Computed values

When CsBe4As3 [P4/mmm] (+3% uniaxial strain along [001]) is calculated with GLLB-SC, the conduction-band effective mass is 0.39 mₑ.
We ran HSE06@PBE on In4GaYN6 [P3] and found that its calculated energy band gap is 1.58 eV.
In experiments on unstrained La2Ni2In (tetragonal Mo2FeB2 type, P4/mbm), a = 7.645, c = 3.891 Å (single crystal, powder XRD). We ran r²SCAN on La2Ni2In [P4/mbm] (+3.6% biaxial strain parallel to (100)) and found that its unit-cell parameter c is 4.008 Å, its ρ is 7.298 g/cm^3, its ⟨d_NN⟩ is 2.766 Å, its shortest La–X distance (X in the first shell) is 2.999 Å, its d_max from La to its first coordination shell is 3.072 Å and its (100) out-of-plane strain is -3.892 %.
We ran HSE06+D3(BJ) on AsS2 [P63/mmc] (remark: doubtful: it includes the strain energy of another functional's geometry) and found that its total energy with respect to the P21 structure is 522.9 meV per atom.
When hcp Ru [P63/mmc] is calculated with r²SCAN, the D(E) averaged from about 0.2 eV below to about 0.2 eV above E_F is 0.786 states/eV per atom and the average v_F is 6.679 10⁵ m/s.
We ran HSE06 on RbMgP [P4/nmm] and found that its V/N is 26.8 Å³ per atom.
We ran PET-OMAD-S (machine-learned potential) on Mg3Zn3Se4Te2 [P3m1] (remark: without LO-TO splitting) and found that its highest-frequency Γ mode without LO–TO splitting is 299 1/cm.
We ran rMGGAC on CaNiF6 [R-3] (+3.6% biaxial strain parallel to (11-20)) and found that its calculated energy band gap is 2.48 eV.
When GdCoPb5 [P4/mmm] is calculated with PBEsol (remark: without LO-TO splitting), the highest-frequency Γ mode without LO–TO splitting is 129 1/cm.
We ran PBEsol on Sc4In3N7 [I4/mmm] (external pressure of 6 GPa) and found that its calculated energy band gap is 0.31 eV.
We ran PET-OMat-S (machine-learned potential) on ordered NiGe0.5Si0.5 [P4/nmm] (+3% biaxial strain parallel to (001)) and found that its V/N is 12.9 Å³ per atom.
We ran PBEsol on BeFe2Si [Fm-3m] and found that its V/N is 9.5 Å³ per atom.
We ran MACE-MPA-0 (machine-learned potential) on Cs2CuAuCl2Br4 [I4/mmm] and found that its V/N is 34.7 Å³ per atom.
When MgAgAlSe3 [Cm] (Cm-type order, 57% pairs of dissimilar atoms) is calculated with BEEF-vdW (remark: doubtful: it includes the strain energy of another functional's geometry), the E − E(Cm order, 71% unlike pairs) is 65.29 meV per atom.
When Hf2Zr2S7Se [P3m1] is calculated with rev-vdW-DF2, the calculated energy band gap is 0.34 eV.
When VPt2S2Se4 [P-3m1] (alternating spin-up and spin-down (10-10) planes) is calculated with TM, the magnetization M is 0.00 Bohr magnetons per atom.
We ran PBEsol on Fe2Pt6CuAg [Cm] and found that its D(E) averaged from about 0.2 eV below to about 0.2 eV above E_F is 0.746 states/eV per atom, its spin polarisation in the vicinity of the Fermi level is -34.97 % and its largest single-site spin moment (m_max) is 3.033 Bohr magnetons.
When CrN [I4/mmm] (-2% uniaxial strain parallel to [100]) is calculated with LDA, the magnetization M is 0.00 Bohr magnetons per atom.
When MgV2O5 [Cmcm] is calculated with HSE06, the calculated energy band gap is 3.49 eV.
When ThTeF2 [Pmmn] is calculated with PBEsol, the Debye temperature derived from elastic moduli is 270.3 K.
When Ca2Au4GaGe3 [P-4m2] (external pressure of 4 GPa) is calculated with PBEsol+SOC (remark: doubtful: the average over energy may be far from the value at the Fermi level itself, and can even change the other way), the D(E) averaged from about 0.2 eV below to about 0.2 eV above E_F is 0.382 states/eV per atom.
We ran sX-LDA on AuCuIn2O2Se2 [P-4m2] and found that its calculated energy band gap is 0.00 eV.
We ran PET-OMat-S (machine-learned potential) on Ta4Co3Ir3Al6 [C2] and found that its V/N is 14.7 Å³ per atom.
When TiNiGe4 [F222] is calculated with PBEsol, the lowest zone-centre optic mode frequency (negative when imaginary) is -60.15 1/cm.
We ran rev-vdW-DF2 on ZrTaNbReS8 [Cm] and found that its E_f is -1.14 eV per atom.
We ran HISS on C6H15N3O7 [P2_1] and found that its calculated lowest direct bandgap is 6.271 eV.
We ran r²SCAN on ZrMo2C2 [Immm] and found that its E_f is -0.45 eV per atom.
When Sr2Pt4Si3 [I-4m2] (-2% biaxial strain in the (100) plane) is calculated with r²SCAN, the reflectivity at 589 nm is 46.90 %, the real refractive index (589 nm) is 2.420, the k at 589 nm is 2.556, the real refractive index (193 nm) is 1.492 and the k at 193 nm is 1.610.
When NbTa4Mo [C2/m] is calculated with PBEsol, the lowest zone-centre optic mode frequency (negative when imaginary) is 110.5 1/cm.
When WPd8 [I4/mmm] (strained +2.4% in shear between [100] and [001]) is calculated with r²SCAN, the D(E) averaged from about 0.2 eV below to about 0.2 eV above E_F is 0.699 states/eV per atom, the strain-induced change in total energy is 2.734 meV per atom and the shear stress τ is 2.437 GPa.
We ran r²SCAN on GdNiIn2 [Cmcm] and found that its D(E) averaged from about 0.2 eV below to about 0.2 eV above E_F is 0.431 states/eV per atom, its spin polarisation in the vicinity of the Fermi level is -23.57 % and its largest single-site spin moment (m_max) is 6.910 Bohr magnetons.
When RaPtCl6 [R-3m] (+0.75% biaxial strain parallel to (0001)) is calculated with PBEsol, the strong-absorption onset (α = 10 μm⁻¹) is 2.314 eV, the reflectivity at 589 nm is 23.38 %, the real refractive index (589 nm) is 2.853, the k at 589 nm is 0.219, the real refractive index (193 nm) is 1.869 and the k at 193 nm is 0.342.